Computed values

- cubic Cu2O (Pn-3m, cubic), under +4.5% shear between [110] and [001]: PET-OMat-S+D3(BJ) (machine-learned potential) (remark: without LO-TO splitting) maximum zone-center phonon frequency (no LO-TO splitting) 675 cm^-1 [lab value: unstrained Cu2O (Pn-3m): highest zone-centre phonon = 79 meV (Γ4- (Γ15-) mode)]
- trigonal Ba3SeTe2 (P-3m1, trigonal): r²SCAN (remark: without LO-TO splitting) maximum zone-center phonon frequency (no LO-TO splitting) 138 cm^-1
- CdZn4S2Se3 (R3m): MACE-MPA-0+D3(BJ) (machine-learned potential) (remark: without LO-TO splitting) maximum zone-center phonon frequency (no LO-TO splitting) 330 cm^-1
- tetragonal Al2Se4Te (I4/m, tetragonal), -1% biaxial strain parallel to (001): GGA-PBEsol (remark: without LO-TO splitting) maximum zone-center phonon frequency (no LO-TO splitting) 402 cm^-1
- trigonal GeO8SrV2 (P-3, trigonal): r²SCAN (remark: without LO-TO splitting) maximum zone-center phonon frequency (no LO-TO splitting) 980 cm^-1
- trigonal Cr2MoN4V (P3m1, trigonal), +1.6% biaxial strain parallel to (0001): MACE-MPA-0 (machine-learned potential) (remark: without LO-TO splitting) maximum zone-center phonon frequency (no LO-TO splitting) 539 cm^-1
- triclinic In2P2S2SeTe5 (P1, triclinic), uniaxially strained by -0.5% along [010]: r²SCAN (remark: without LO-TO splitting) maximum zone-center phonon frequency (no LO-TO splitting) 518 cm^-1
- orthorhombic Al3CuRu2 (Cmmm, orthorhombic): GGA-PBEsol (remark: without LO-TO splitting) maximum zone-center phonon frequency (no LO-TO splitting) 391 cm^-1
- tetragonal B2Co2La (I4/mmm, tetragonal), -3% biaxial strain parallel to (001): MACE-MPA-0 (machine-learned potential) (remark: without LO-TO splitting) maximum zone-center phonon frequency (no LO-TO splitting) 566 cm^-1
- tetragonal CoGe2IrLu (I-4m2, tetragonal): PET-OMat-S (machine-learned potential) (remark: without LO-TO splitting) maximum zone-center phonon frequency (no LO-TO splitting) 296 cm^-1
- tetragonal CdMgSe4Zn2 (P-42m, tetragonal): PET-MAD-S 1.6+D3(BJ) (machine-learned potential) (remark: without LO-TO splitting) maximum zone-center phonon frequency (no LO-TO splitting) 309 cm^-1
- Zr2CoIr3In2 (C222), +3% biaxial strain in the (010) plane, other dimensions held: GGA-PBEsol (remark: without LO-TO splitting) maximum zone-center phonon frequency (no LO-TO splitting) 226 cm^-1
- trigonal Au2In2MgSr (P-3m1, trigonal): HSE (remark: without LO-TO splitting) maximum zone-center phonon frequency (no LO-TO splitting) 186 cm^-1
- cubic CMn3Zn (Pm-3m, cubic), -1.2% biaxial strain parallel to (110): r²SCAN (remark: without LO-TO splitting) maximum zone-center phonon frequency (no LO-TO splitting) 696 cm^-1
- cristobalite-type NOP (I2_12_12_1, orthorhombic), +2% biaxial strain parallel to (010): r²SCAN (remark: without LO-TO splitting) maximum zone-center phonon frequency (no LO-TO splitting) 1306 cm^-1
- tetragonal AlAs7Ga6 (I-4m2, tetragonal): r²SCAN (remark: without LO-TO splitting) maximum zone-center phonon frequency (no LO-TO splitting) 388 cm^-1
- rhombohedral PbSiSn2 (R3m, rhombohedral): r²SCAN (remark: without LO-TO splitting) maximum zone-center phonon frequency (no LO-TO splitting) 312 cm^-1
- KGaTe2 (I4/mcm): HSE (remark: without LO-TO splitting) maximum zone-center phonon frequency (no LO-TO splitting) 230 cm^-1
- Sr2LaFeO6 (Fm-3m): HSE (remark: not the ground state; without LO-TO splitting) maximum zone-center phonon frequency (no LO-TO splitting) 753 cm^-1
- CdI2-type PdTe2, -2.25% strain along the [0001] axis, no transverse cell relaxation: HSE (remark: without LO-TO splitting) maximum zone-center phonon frequency (no LO-TO splitting) 190 cm^-1
- PoO2 (Fm-3m): LDA+SOC (remark: without LO-TO splitting) maximum zone-center phonon frequency (no LO-TO splitting) 456 cm^-1
- stannite-type Ag2S4SnZn, +1.5% biaxial strain parallel to (001): r²SCAN (remark: without LO-TO splitting) maximum zone-center phonon frequency (no LO-TO splitting) 329 cm^-1
- monoclinic GaLi3O8P2 (C2/m, monoclinic): MACE-MPA-0 (machine-learned potential) (remark: without LO-TO splitting) maximum zone-center phonon frequency (no LO-TO splitting) 1101 cm^-1
- rhombohedral As2BeCs4 (R-3m, rhombohedral), at the lattice parameters of Cs4BeP2: BEEF-vdW (remark: without LO-TO splitting) maximum zone-center phonon frequency (no LO-TO splitting) 767 cm^-1
- tetragonal O2Se (P4_2/mbc, tetragonal), under +2.25% shear between [110] and [001]: r2SCAN+D3(BJ) (remark: without LO-TO splitting) maximum zone-center phonon frequency (no LO-TO splitting) 943 cm^-1
- trigonal Al3As4In3Sb2 (P3m1, trigonal), -1% biaxial strain parallel to (11-20): r²SCAN (remark: without LO-TO splitting) maximum zone-center phonon frequency (no LO-TO splitting) 375 cm^-1
- AuAl (P-6m2): rev-vdW-DF2 (remark: without LO-TO splitting) maximum zone-center phonon frequency (no LO-TO splitting) 236 cm^-1
- rhombohedral Al2Ga4InN7 (R3m, rhombohedral): r²SCAN (remark: without LO-TO splitting) maximum zone-center phonon frequency (no LO-TO splitting) 761 cm^-1
- tetragonal C2CsCu (P4/mmm, tetragonal), at the lattice parameters of RbCuC2: HISS+SOC (remark: without LO-TO splitting) maximum zone-center phonon frequency (no LO-TO splitting) 2099 cm^-1 [lab value: unstrained C2CsCu (P42/mmc): highest zone-centre phonon = 1945 cm⁻¹ (powder, Raman)]
- orthorhombic KSSeTl (Ima2, orthorhombic), uniaxially strained by +0.75% along [010]: GGA-PBEsol (remark: without LO-TO splitting) maximum zone-center phonon frequency (no LO-TO splitting) 268 cm^-1
- tetragonal CaLu2NSb (P4/mmm, tetragonal): GGA-PBEsol (remark: without LO-TO splitting) maximum zone-center phonon frequency (no LO-TO splitting) 417 cm^-1
- GaAl2P2N (Imm2): PET-OMAD-S (machine-learned potential) (remark: without LO-TO splitting) maximum zone-center phonon frequency (no LO-TO splitting) 518 cm^-1